First-principles data

wurtzite LiBr by hybrid DFT (HSE06) => calculated least direct gap 6.15 eV; vs measured: LiBr (rock salt, Fm-3m): band gap = 7.6 eV (mostly low-temperature values)
spinel ZnSc$_{2}$O$_{4}$ by hybrid DFT (HSE06) => calculated least direct gap 4.88 eV
LiSr$_{2}$InB$_{4}$O$_{10}$ (P2$_{1}$/c, monoclinic) by r2SCANh => calculated least direct gap 5.68 eV, density 4.09 g/cm³, energy above competing phases 7 meV/atom
Ca$_{2}$Ga$_{2}$S$_{5}$ (Pbca, orthorhombic) by hybrid DFT (HSE06) => calculated least direct gap 3.67 eV, calculated band gap with spin-orbit coupling 3.67 eV
CaSnO$_{3}$ (R$\bar{3}$, rhombohedral) by r2SCANh => calculated least direct gap 5.02 eV, density 5.18 g/cm³, energy above competing phases 16 meV/atom; vs measured: CaSnO3 (perovskite type, Pnma): density = 5.572 g/cm³ (X-ray cell volume)
Ba3SiO5 (I4/mcm) by hybrid DFT (HSE06) => calculated least direct gap 5.04 eV, calculated band gap with spin-orbit coupling 4.98 eV
defect chalcopyrite ZnGa$_{2}$Se$_{4}$ by hybrid DFT (HSE06) => calculated least direct gap 2.57 eV; vs measured: band gap = 2.47 eV (powder, 295 K, diffuse reflectance)
ZrGeTe3 (Pnma) by hybrid DFT (HSE06) => calculated least direct gap 0.45 eV, calculated band gap with spin-orbit coupling 0.30 eV
GeTeS (P2$_{1}$/c, monoclinic) by hybrid DFT (HSE06) => calculated least direct gap 2.07 eV
NaMg$_{4}$P$_{3}$ (R$\bar{3}$m, rhombohedral) by hybrid DFT (HSE06) => calculated least direct gap 2.31 eV
ordered Hg$_{0.2}$Cd$_{0.8}$S (I$\bar{4}$, tetragonal) by hybrid DFT (HSE06) => calculated least direct gap 1.73 eV
NdTeF (P4/nmm, tetragonal) by hybrid DFT (HSE06) (remark: 4f levels left out) => calculated least direct gap 1.14 eV
Zn$_{3}$SbBr$_{3}$ (Pm, monoclinic) by hybrid DFT (HSE06) => calculated least direct gap 1.56 eV
ordered CuIn$_{0.5}$Al$_{0.5}$SeS (P1, triclinic) by hybrid DFT (HSE06) => calculated least direct gap 1.76 eV
scrutinyite-type SnO$_{2}$ by hybrid DFT (HSE06) => calculated least direct gap 3.21 eV, calculated band gap with spin-orbit coupling 3.22 eV; vs measured: SnO2 (Pbcn): band gap = 3.74 eV (film, optical transmission)
TaSBr (F-43m) by hybrid DFT (HSE06) => calculated least direct gap 1.20 eV
SiTeS (C2/m, monoclinic) by hybrid DFT (HSE06) => calculated least direct gap 2.32 eV
Mg$_{3}$Ta$_{6}$O$_{11}$ (P$\bar{3}$m1, trigonal) by hybrid DFT (HSE06) => calculated least direct gap 1.72 eV
spinel MgSc$_{2}$Se$_{4}$ (Fd$\bar{3}$m, cubic) by hybrid DFT (HSE06) => calculated least direct gap 2.03 eV; vs measured: optical gap = 2.3 eV (a weak edge, below a stronger one near 2.8 eV, at 295 K, from a Tauc plot of absorption, on a powder)
Hg$_{3}$ZrSe$_{2}$Br$_{6}$ (P2$_{1}$/c, monoclinic) by hybrid DFT (HSE06) => calculated least direct gap 3.24 eV
rocksalt BaTe by hybrid DFT (HSE06) => calculated least direct gap 2.76 eV
ordered Sb$_{2}$Se$_{0.75}$S$_{2.25}$ (P$\bar{1}$, triclinic) by HSE06+D3 => calculated least direct gap 1.63 eV, calculated band gap with spin-orbit coupling 1.53 eV, density 5.28 g/cm³, energy above competing phases 3 meV/atom
RbSeO$_{2}$F (Pnma, orthorhombic) by hybrid DFT (HSE06) => calculated least direct gap 3.92 eV
Eu$_{2}$AsI (R$\bar{3}$m, rhombohedral) by hybrid DFT (HSE06) => calculated least direct gap 1.13 eV
ZrV2O7 (Pa-3) by r2SCAN+U => calculated least direct gap 3.04 eV; vs measured: optical gap = 2.05 eV (ceramic, 298 K, UV-vis absorption)
pseudowollastonite-type SrSiO$_{3}$ by hybrid DFT (HSE06) => calculated least direct gap 6.47 eV, density 3.63 g/cm³, energy above competing phases -67 meV/atom; vs measured: density = 3.65 g/cm³ (monoclinic)
K$_{2}$AgIrBr$_{6}$ (P$\bar{3}$m1, trigonal) by hybrid DFT (HSE06) => calculated least direct gap 2.85 eV, calculated band gap with spin-orbit coupling 2.71 eV
Li$_{2}$Ti$_{3}$O$_{7}$ (P2$_{1}$/m, monoclinic) by hybrid DFT (HSE06) => calculated least direct gap 4.85 eV
NdSeF (P4/nmm) by hybrid DFT (HSE06) (remark: 4f levels left out) => calculated least direct gap 1.72 eV
AgInTeSe (I2$_{1}$2$_{1}$2$_{1}$, orthorhombic) by hybrid DFT (HSE06) => calculated least direct gap 0.95 eV
Bi$_{2}$GeS$_{4}$ (R$\bar{3}$m, rhombohedral) by hybrid DFT (HSE06) => calculated least direct gap 1.14 eV
Y$_{2}$Ge$_{2}$O$_{7}$ (P2$_{1}$/m, monoclinic) by hybrid DFT (HSE06) => calculated least direct gap 5.75 eV, calculated band gap with spin-orbit coupling 5.62 eV